Simulation summary

zinc-blende GaAs (F-43m); DFT-PBEsol (remark: without LO-TO splitting); highest zone-center phonon frequency: 262 cm⁻¹ [measured: highest zone-centre phonon 267.5 cm⁻¹ (zone-centre TO phonon)]